At the PBE+D3(BJ)-ATM+SOC level, GaAl2P3 (P3m1) shows a volume of 20 Å³ per atom.
According to SevenNet-l3i5 (machine-learned potential), NbSiC<sub>2</sub> (R3m, #160) (under +5.4% shear between [11-20] and [1-100]) has a strain energy of 10.23 meV atom⁻¹ and a τ of 4.886 GPa.
At the DFT-HSE06 level, GaAlIn2Sc2N6 (Cm, #8) shows a calculated E<sub>gap</sub> of 2.8 eV.
According to PBE0@PBE, a freestanding sheet of Bi<sub>3</sub>SbSe<sub>6</sub> (uniaxial strain ε<sub>yy</sub> = -1%, y in-plane and ⊥ shortest lattice vector) has an EA of 4.5 eV.
At the DFT-r2SCAN level, Nb<sub>2</sub>HfN<sub>3</sub> (P4/mmm, #123) (at p = 4.5 GPa) shows a volume of 11 Å³ per atom.
At the DFT-PBE level, Nb<sub>7</sub>HfC<sub>2</sub>N<sub>6</sub> (Pmm2, #25) (-2.4% isotropic strain within the (100) plane) shows a calculated E<sub>gap</sub> of 0.0 eV.
According to optB88-vdW, trigonal Se (P3<sub>2</sub>21, #154) (-1.2% isotropic strain within the (0001) plane) has a strain energy of 0.800 meV atom⁻¹ and a mean in-plane stress (negative in compression) of -0.403 GPa.
At the DFT-PBEsol level, CuBa<sub>2</sub>H<sub>6</sub> (Cmce, #64) shows a heat of formation of -0.4 eV/atom.
At the SevenNet-l3i5 (machine-learned potential) level, ZnMgGe<sub>2</sub>O<sub>6</sub> (R3, #146) (-1.6% strain applied along the [11-20] axis) shows a volume of 10 Å³ per atom.
According to DFT-PBEsol, cubic NbSrO<sub>3</sub> (remark: doubtful) has a DOS near E<sub>F</sub> (about ±0.2 eV) of 0.237 states/eV per atom.
According to HSE06@PBE, a freestanding sheet of Mo<sub>2</sub>W<sub>2</sub>S<sub>5</sub>Se<sub>3</sub> (uniaxial strain ε<sub>yy</sub> = +3.6%, y in-plane and ⊥ shortest lattice vector) (remark: doubtful) has an EA of 3.6 eV.
According to DFT-HSE06, NbTa<sub>5</sub>N<sub>6</sub> (P-6, #174) has a calculated E<sub>gap</sub> of 0.0 eV.
At the DFT-PBE level, AlNi (R-3m) (on the lattice of AlCu) shows a DOS near E<sub>F</sub> (about ±0.2 eV) of 0.469 states/eV per atom, an average Fermi velocity of 5.628 10⁵ m/s and a maximum local spin moment of 0.000 μ_B.
At the DFT-PBEsol level, Ti3SiC4 (P-43m) shows a heat of formation of 0.0 eV/atom.
According to DFT-PBE, TcN (Pm-3m, #221) (at p = 1.5 GPa) has a DOS near E<sub>F</sub> (about ±0.2 eV) of 0.658 states/eV per atom.
At the AM05 level, CdYRbN<sub>2</sub> (P-4m2, #115) (remark: doubtful: the gap is so narrow that the bands may be inverted) shows a hole effective mass m<sub>h</sub>* harmonically averaged over directions of 1.753 m₀.
At the DFT (LDA) level, InBSb2 (R3m) shows a heat of formation of 0.4 eV/atom.
At the rev-vdW-DF2 level, ordered GeS<sub>0.8</sub>Se<sub>1.2</sub> (P-3m1, #164) (+3.6% isotropic strain within the (0001) plane) shows an ε<sub>zz</sub> (z normal to the (0001) plane) of -5.690 %.
At the PBE0@PBE level, SnTeO<sub>4</sub> (Cmmm, #65) (at p = 15 GPa) shows a calculated E<sub>gap</sub> of 2.1 eV.
In the lab, CuCrO2 (R-3m) shows a highest zone-centre phonon of 703 cm⁻¹ (3-layer polytype, powder, Raman). At the DFT-r2SCAN level, CuCrO2 (R-3m) (remark: not the ground state; without LO-TO splitting) shows a maximum zone-center phonon frequency (no LO-TO splitting) of 709 cm⁻¹.
Measurements on Cr2CaO4 (Pnma) find a volume of 10.23 Å³/atom (diffraction). According to PBE+U, calcium-ferrite-type Cr<sub>2</sub>CaO<sub>4</sub> has a volume of 11 Å³ per atom.
According to DFT-PBE, In8PAs7 (R3) (-0.75% uniaxial strain along [1-100]) has an average transverse strain of 0.217 %.
According to PET-OMat-S (machine-learned potential), HgZnSe2 (P3m1) (remark: without LO-TO splitting) has a maximum zone-center phonon frequency (no LO-TO splitting) of 213 cm⁻¹.
At the DFT-PBEsol level, NbSc<sub>2</sub>SbO<sub>8</sub> (Cm, #8) shows a G<sub>Hill</sub> of 51.58 GPa, a polycrystalline Young's modulus (Hill) of 139.5 GPa, a Poisson's ratio ν<sub>H</sub> in the Hill approximation of 0.352, a longitudinal sound velocity v<sub>l</sub> (polycrystalline) of 7.172 km/s and an isotropic aggregate V<sub>S</sub> of 3.429 km/s.